First-principles data

ThOS (P4/nmm) by r2SCAN => E_coh 7.25 eV/atom
demicheleite-(Cl) (bismuth sulfochloride) by SCAN => cell parameter a 7.843 Å, unit-cell edge length b 3.995 Å, lattice constant c 10.092 Å [measured: a = 7.75, b = 3.994, c = 9.976 Å (powder X-ray diffraction, on the paper's own axes)]
AgTe₂Tl (No. 119) by RPBE => mean atomic volume 32.0 Å^3/atom [measured: volume = 29.23 Å³/atom (diffraction)]
BeAlSiO4(OH) (P21/c) by r2SCANh => calculated direct band gap 7.49 eV
θ-copper dialuminide by r2SCANh => polycrystalline shear modulus G 37.6 GPa, E (polycrystalline average) 102 GPa, ν (polycrystalline) 0.353, single-crystal elastic constant C11 206 GPa, single-crystal elastic constant C12 66.8 GPa, single-crystal elastic constant C13 67.4 GPa [measured: shear modulus = 41.4 GPa (4.2 K, ultrasonic pulse-echo), Young's modulus = 109.9 GPa (theta phase, 4.2 K, pulse-echo-overlap ultrasound), Poisson's ratio = 0.34]
magnesium aluminate spinel, r2SCAN-optimized structure by G0W0@HSE06 => calculated direct band gap 9.13 eV
Co3O4 (Fd-3m) by r2SCAN+rVV10 => mean atomic volume 9.2 Å^3/atom [measured: volume = 9.43 Å³/atom (296 K, diffraction)]
pentatitanium trisilicide (No. 193) by PBEsol => bulk modulus 150 GPa [measured: bulk modulus = 140 GPa (single crystal, Hill average of elastic constants measured by resonance)]
molybdenum borocarbide (No. 63) by HSEsol => Debye temperature 767 K [measured: Debye temperature = 529 K (orthorhombic, calorimetric, counted per Mo atom only)]
MnPSe3 (R-3), on the r2SCAN+rVV10 structure by B3LYP => calculated bandgap 2.73 eV [measured: band gap = 2.5 eV]
calcite-type VBO3 (R-3c), on the r2SCAN+U structure by G0W0@r2SCAN+U => calculated bandgap 2.40 eV
CSTi₂ MAX phase by SCAN => single-crystal elastic constant C33 384 GPa, single-crystal elastic constant C44 167 GPa, single-crystal elastic constant C66 127 GPa
C15 Cr₂Zr (No. 227) by r2SCAN+rVV10 => mean atomic volume 16.3 Å^3/atom [measured: volume = 15.65 Å³/atom (diffraction)]
distorted-rutile niobium dioxide (No. 88) by B3LYP => mean atomic volume 12.0 Å^3/atom [measured: volume = 11.72 Å³/atom (diffraction)]
Au₂Ge₂La (No. 139) by r2SCAN+rVV10, corrected for spin-orbit coupling => formation energy per atom -0.66 eV/atom
cubic perovskite KMnF3 (Pm-3m) by PBE0 => polycrystalline shear modulus G 30.4 GPa, E (polycrystalline average) 79.2 GPa, ν (polycrystalline) 0.301, single-crystal elastic constant C11 119 GPa, single-crystal elastic constant C12 39.9 GPa, single-crystal elastic constant C13 39.9 GPa [measured: shear modulus = 30.96 GPa (perovskite, single crystal, 298 K, Hill average of single-crystal constants, ultrasonic pulse), Poisson's ratio = 0.294 (cubic perovskite, 298 K, Hill average of single-crystal elastic constants, ultrasonic pulse), C11 = 115.3 GPa (perovskite, 293 K, sound velocity), C12 = 39.7 GPa (perovskite, 293 K, sound velocity)]